DFT results

Q: What does rVV10 give for C4H4GaI3N2 (space group P-1)?
A: The volume per atom is 19.1 A^3/atom.
Measurements on C4H4GaI3N2 (P-1) find a volume of 19.56 Å³/atom (123 K, diffraction).

Task: estimate the HSE06+D3 result for PtZr3S2Se6 (space group No. 10).
Answer: volume per atom 24.2 A^3/atom

Task: estimate the PBEsol result for Pt3Cu4 (space group R3m).
Answer: volume per atom 13.2 A^3/atom

Task: estimate the PBEsol result for Fe11Si (space group Cmmm) (no spin).
Answer: volume per atom 10.0 A^3/atom

Q: What does r²SCAN give for NaAgTa2N4 (sodium silver tantalum nitride) (space group No. 5) (ordered C2 structure)?
A: The volume per atom is 15.2 A^3/atom.

Q: What does PBEsol give for intermetallic Zr2WCr2Mo (space group No. 12)?
A: The volume per atom is 16.3 A^3/atom.

Q: What does PBEsol give for Ti5Mn4Cu (space group P4/mmm)?
A: The volume per atom is 13.0 A^3/atom.

Task: estimate the HISS result for intermetallic HfPtMn (space group No. 107).
Answer: volume per atom 17.6 A^3/atom

Task: estimate the HSE06+D3(BJ) result for ZnI2 (space group R-3m).
Answer: volume per atom 30.3 A^3/atom

Task: estimate the SevenNet-0 (machine-learned potential) result for SnCs2H5F (space group No. 107).
Answer: volume per atom 20.0 A^3/atom

Task: estimate the r2SCAN+D3(BJ) result for ZrHf4S6Se4 (space group No. 156) (at 1 GPa).
Answer: volume per atom 22.7 A^3/atom

Task: estimate the PBEsol result for Ga3AlAsBi3 (space group No. 25).
Answer: volume per atom 29.3 A^3/atom

Task: estimate the PET-MAD-S 1.6 (machine-learned potential) result for WAlO4 (tungsten aluminum oxide) (space group No. 47).
Answer: volume per atom 10.2 A^3/atom
In the lab, WAlO4 (C2/m) shows a volume of 9.78 Å³/atom (diffraction).

Q: What does r2SCAN+D3(BJ) give for C6N4 (space group No. 14) (at 2 GPa)?
A: The volume per atom is 13.2 A^3/atom.

Task: estimate the SG4 result for Al2SnGeO7 (space group Cm).
Answer: volume per atom 11.5 A^3/atom

Task: estimate the r2SCAN+rVV10 result for TaHfTeSSe2 (space group No. 6) (under biaxial strain of +1.2% in the (001) plane).
Answer: volume per atom 24.4 A^3/atom

Task: estimate the r²SCAN result for KRb3Li4Te4 (potassium rubidium lithium telluride) (space group No. 42).
Answer: volume per atom 32.0 A^3/atom

Task: estimate the rVV10 result for ZrTiSe4 (space group P2/m) (-2% uniaxial strain along [010]).
Answer: volume per atom 24.1 A^3/atom
As measured, unstrained ZrTiSe4 (P2/m) has a volume of 23.13 Å³/atom (diffraction).

Q: What does HSE06 give for Au2PSe (space group No. 166)?
A: The volume per atom is 18.5 A^3/atom.

Task: estimate the HISS result for CaIrO3 (calcium iridium oxide) (space group No. 182) (under biaxial strain of +0.5% in the (0001) plane).
Answer: volume per atom 13.5 A^3/atom
In the lab, unstrained CaIrO3 (Cmcm) shows a volume of 11.31 Å³/atom (293 K, diffraction).

Task: estimate the MACE-MPA-0 (machine-learned potential) result for intermetallic Pt7Al (space group No. 225) (uniaxially strained by +3% along [111]).
Answer: volume per atom 15.5 A^3/atom

Q: What does PET-OMat-S (machine-learned potential) give for WO2 (tungsten oxide) (space group No. 225)?
A: The volume per atom is 10.7 A^3/atom.
In the lab, WO2 (P21/c) shows a volume of 11.09 Å³/atom (diffraction).

Q: What does PBEsol give for intermetallic Ru2CuAl6 (space group No. 15) (uniaxially strained by -0.5% along [010])?
A: The volume per atom is 16.3 A^3/atom.

Task: estimate the SevenNet-l3i5 (machine-learned potential) result for HfZrNi4 (space group F-43m).
Answer: volume per atom 13.9 A^3/atom

Q: What does MEAM (force field) give for intermetallic Co2NiAl5 (space group No. 166) (at 4.5 GPa)?
A: The volume per atom is 13.7 A^3/atom.

Q: What does PBE0 give for Ba4As2S (space group Fd-3m)?
A: The volume per atom is 44.0 A^3/atom.

Task: estimate the PBEsol result for intermetallic Ti4Ga3Al (space group No. 25).
Answer: volume per atom 15.7 A^3/atom

Q: What does r2SCAN+rVV10 give for HgSnS2 (mercury tin sulfide) (space group No. 38)?
A: The volume per atom is 22.7 A^3/atom.

Task: estimate the PBEsol result for intermetallic Co2Cu5Ni5 (space group No. 12).
Answer: volume per atom 10.8 A^3/atom

Task: estimate the HSE06 result for MgCd2Hg2Se5 (magnesium cadmium mercury selenide) (space group No. 5).
Answer: volume per atom 28.6 A^3/atom

Q: What does r²SCAN give for ZnCu2GeS3Te (space group No. 1)?
A: The volume per atom is 20.5 A^3/atom.

Task: estimate the r²SCAN result for RbNaAg2Te2 (rubidium sodium silver telluride) (space group No. 164).
Answer: volume per atom 29.8 A^3/atom